At the r2SCAN level, Ba1 O3 Ru1 (P3m1) shows a volume of 14.6 Å³ per atom. Measurements on Ba1 O3 Ru1 (R-3m) find a volume of 13.78 Å³/atom (diffraction).
At the r2SCAN level, the O 1s core level of Li2O (Pnma) (reference: IrO2, in space group 136) shows a binding energy from the valence band top of 528.11 eV, a binding energy shift of -1.89 eV, an initial state part of the shift of -4.24 eV and a screening part of the shift of 2.35 eV.
According to r²SCAN+U and HSE06, As2 Fe2 H2 O10 Zn1 (P21/c) has a strongest infrared line of 3492 cm-1, a strongest infrared line's intensity of 1953 km/mol, a total infrared intensity of 13778 km/mol and a highest polar longitudinal frequency of 3513 cm-1.
According to r2SCAN, O7 Sc2 Ti2 (C2/m) (300 K) has a frequency below which heat is carried (50%) of 72 cm-1 and a frequency below which heat is carried (90%) of 259 cm-1.
At the HSE06 level, Sr4Ni3O9 (P321) shows an electronic permittivity of 4.68, a refractive index of 2.16, a birefringence of 0.314, a reflectance below the gap of 0.135 and an electronic polarisability of 26.4 Å³ per formula unit.
According to r²SCAN and HSE06, Ca11 Mn2 N10 (Cm) has a highest polar longitudinal frequency of 886 cm-1.
At the r2SCAN level, Bi1 Co1 Ti1 (F-43m) (300 K) shows a frequency below which heat is carried in 100 nm grains (50%) of 79 cm-1 and a frequency below which heat is carried in 100 nm grains (90%) of 210 cm-1.
At the r²SCAN + spin-orbit coupling level, holes in Au1 K1 Na2 O2 (Pnnm) (remark: The holes are so heavy that they may hop rather than move in bands, which the calculation assumes) shows a Seebeck coefficient at 900 K (doping 1e+18 per cm³) of 852 μV/K, a Seebeck coefficient at 900 K (doping 1e+19 per cm³) of 654 μV/K, a Seebeck coefficient at 900 K (doping 1e+20 per cm³) of 455 μV/K and a Seebeck coefficient at 900 K (doping 1e+21 per cm³) of 255 μV/K.
According to r2SCAN, Ba4B2ON4 (Cmce) has a highest mode slope of 9.2 cm-1/GPa, a highest mode Gruneisen parameter of 0.31, a least Gruneisen parameter of modes from 50 cm-1 of 0.01 and a bulk modulus of 59 GPa.
According to r²SCAN + spin-orbit coupling, holes in Ba1 Bi2 O1 Sr3 (I4mm) (remark: The undoped crystal's own electrons and holes change the coefficient by 10 μV/K or more up to 10¹⁹ per cm³ at 900 K, and the second set's often at heavier doping and lower temperature too. Those values hang on the gap, and on giving electrons and holes the same relaxation time. r2SCAN usually makes a gap too narrow. HSE06 gives these bands a gap of 0.68 eV) has a Seebeck coefficient at 600 K (doping 1e+18 per cm³) of 453 μV/K, a Seebeck coefficient at 600 K (doping 1e+19 per cm³) of 267 μV/K, a Seebeck coefficient at 600 K (doping 1e+20 per cm³) of 97 μV/K and a Seebeck coefficient at 600 K (doping 1e+21 per cm³) of 37 μV/K.
At the r²SCAN and r²SCAN+rVV10 level, K1 Sb1 Sn1 (P63mc) shows a static dielectric constant of 11.9.
At the r²SCAN and r²SCAN+rVV10 level, Cl5 In2 Pr1 (Pnma) shows a highest polar longitudinal frequency of 252 cm-1.
At the r2SCAN level, hexagonal WSi2 (P6222) (at 600 K) shows a lattice thermal conductivity (a) of 6.0 W/(m K), a lattice thermal conductivity (b) of 6.0 W/(m K) and a lattice thermal conductivity (c) of 8.7 W/(m K).
At the r2SCAN level, Al1 Mn1 Si1 (Pnma) shows an electronic permittivity of 19.3, an ionic permittivity of 25.0, a refractive index of 4.39, a birefringence of 0.202, a reflectance below the gap of 0.396 and an electronic polarisability of 7.29 Å³ per formula unit.
According to r²SCAN+U and HSE06, Mg31 Ni1 O32 (Pm-3m) has an electronic permittivity of 3.03, an ionic permittivity of 6.72, a refractive index of 1.74, a birefringence of 0.000, a reflectance below the gap of 0.073 and an electronic polarisability of 57.2 Å³ per formula unit.
At the r²SCAN+rVV10 level, S1 Se1 Si1 (Cmmm) (300 K) shows a median free path (heat carriers) of 26 nm, a median speed (heat carriers) of 3.1 km/s and a median lifetime (heat carriers) of 7.2 ps.